Measurements on ThS (Fm-3m) find a formation enthalpy of -94.5 kcal/mol (single crystal, 298 K). At the r2SCANh level, ThS (space group Fm-3m) shows a formation energy from the elements of -2.1 eV atom⁻¹.
Experiment gives Ni3B (Pnma) a formation enthalpy of -88.9 kJ/mol, or -0.23 eV/atom (orthorhombic, 298 K). According to PET-OMATPES (a learned potential that was trained on r2SCAN), at its own relaxed structure and not DFT's, Ni3B (space group Pnma) has a formation energy from the elements of -0.2 eV atom⁻¹.
At the r2SCAN+D4 level, KYbSiS4 (space group P21) shows a formation energy from the elements of -1.5 eV atom⁻¹.
According to revTPSS, rhombohedral CsGeCl3 (space group R3m) has a formation energy from the elements of -1.4 eV atom⁻¹.
In the lab, Na2Ti3O7 (P21/m) shows a formation enthalpy of -850 kcal/mol, or -3.072 eV/atom (298 K). According to r2SCAN0, Na2Ti3O7 (space group P21/m) has a formation energy from the elements of -3.1 eV atom⁻¹.
Experiment gives K2S (Fm-3m) a formation enthalpy of -380.6 kJ/mol (powder, 298.15 K, National Bureau of Standards selected value from evaluated thermochemical measurements). At the DFT (PBE) level, antifluorite K2S shows a formation energy from the elements of -1.1 eV atom⁻¹.
Experimentally, Na2SiO3 (Cmc21) has a formation enthalpy of -1554.9 kJ/mol (298 K). According to MACE-MPA-0 (a learned potential that was trained on PBE), at its own relaxed structure and not DFT's, Na2SiO3 (space group Cmc21) has a formation energy from the elements of -2.3 eV atom⁻¹.
Measurements on ScIr2 (Fd-3m) find a formation enthalpy of -199 kJ/mol (by direct synthesis calorimetry). At the r2SCAN0 level, C15 ScIr2 (space group Fd-3m) shows a formation energy from the elements of -0.9 eV atom⁻¹.
At the SCAN level, half-Heusler HfPdSn shows a formation energy from the elements of -0.9 eV atom⁻¹.
When HfMn2 (P63/mmc) is measured, the formation enthalpy is -60.9 kJ/mol (powder, high-temperature direct synthesis calorimetry). At the revPBE level, C14 Laves phase HfMn2 shows a formation energy from the elements of -0.2 eV atom⁻¹.
At the BEEF-vdW level, LiSn2As2 (space group R-3m) shows a formation energy from the elements of -0.2 eV atom⁻¹.
As measured, IrS2 (Pnma) has a formation enthalpy of -144.8 kJ/mol, or -0.5003 eV/atom (298 K). At the LAK level, IrS2 (space group Pnma) shows a formation energy from the elements of -0.5 eV atom⁻¹.
According to PBE0, CoB (space group Pnma) has a formation energy from the elements of 0.0 eV atom⁻¹.
At the r2SCAN0 level, Cs2CuCl4 (space group Pnma) shows a formation energy from the elements of -1.7 eV atom⁻¹.
At the HSE06+D3 level, Tl2BiP2S7 (space group C2/c) (remark: D3 may have made this false) shows a formation energy from the elements of -0.5 eV atom⁻¹.
As measured, FeWO4 (P2/c) has a formation enthalpy of -1155 kJ/mol (298 K). At the PBE0 level, ferberite (FeWO4) shows a formation energy from the elements of -2.0 eV atom⁻¹.
As measured, Na3AlF6 (P21/c) has a formation enthalpy of -3.4389 eV/atom (cryolite, 298 K). At the RPA level, Na3AlF6 (space group P21/c) (on the r2SCAN structure) shows a formation energy from the elements of -3.4 eV atom⁻¹.
Experiment gives CaGeO3 (P-1) a formation enthalpy of -1280 kJ/mol (298 K, thermochemical tables). At the rev-vdW-DF2 level, CaGeO3 perovskite (space group Pnma) shows a formation energy from the elements of -2.4 eV atom⁻¹.
At the LAK level, Ba2B6O9(OH)4 (space group P21) shows a formation energy from the elements of -2.4 eV atom⁻¹.
According to optB86b-vdW, α-BiTaO4 has a formation energy from the elements of -2.4 eV atom⁻¹.
In the lab, Cr23C6 (Fm-3m) shows a formation enthalpy of -289.9 kJ/mol (298 K, adiabatic oxygen combustion calorimetry). At the DFT (PBEsol) level, Cr23C6 (space group Fm-3m) shows a formation energy from the elements of -0.1 eV atom⁻¹.
According to PBE+D3, Sr2CuO2Br2 (space group I4/mmm) has a formation energy from the elements of -2.0 eV atom⁻¹.
At the MS2 level, Ag5IO6 (space group R-3c) shows a formation energy from the elements of -0.2 eV atom⁻¹.
According to PBE0, Al2Mo3O12 (space group P21/c) has a formation energy from the elements of -2.3 eV atom⁻¹.
Experiment gives SrO2 (I4/mmm) a formation enthalpy of -151.71 kcal/mol. According to PET-OMATPES (a learned potential that was trained on r2SCAN), at its own relaxed structure and not DFT's, SrO2 (space group I4/mmm) has a formation energy from the elements of -2.1 eV atom⁻¹.
At the rev-vdW-DF2 level, Na2ZnSn2S6 (space group Fdd2) shows a formation energy from the elements of -0.7 eV atom⁻¹.
Measurements on AlAs (F-43m) find a formation enthalpy of -29 kcal/mol. At the rev-vdW-DF2 level, zinc blende AlAs (space group F-43m) shows a formation energy from the elements of -0.5 eV atom⁻¹.
Measurements on V2O5 (Pmmn) find a formation enthalpy of -2.296 eV/atom (orthorhombic, 298 K). At the rev-vdW-DF2 level, alpha-V2O5 (space group Pmmn) shows a formation energy from the elements of -2.4 eV atom⁻¹.
At the r2SCAN0 level, Na2In2SiS6 (space group Cc) shows a formation energy from the elements of -1.1 eV atom⁻¹.
At the r2SCAN+rVV10 level, Ba2V4Te3O18 (space group C2/c) shows a formation energy from the elements of -2.3 eV atom⁻¹.
At the revTPSS level, Bi3O4Cl (space group C2/c) shows a formation energy from the elements of -1.3 eV atom⁻¹.
Measurements on OsSb2 (Pnnm) find a formation enthalpy of -22.2 kJ/mol (powder, high-temperature direct synthesis calorimetry). At the r2SCAN+rVV10, corrected for spin-orbit coupling level, OsSb2 (space group Pnnm) shows a formation energy from the elements of -0.1 eV atom⁻¹.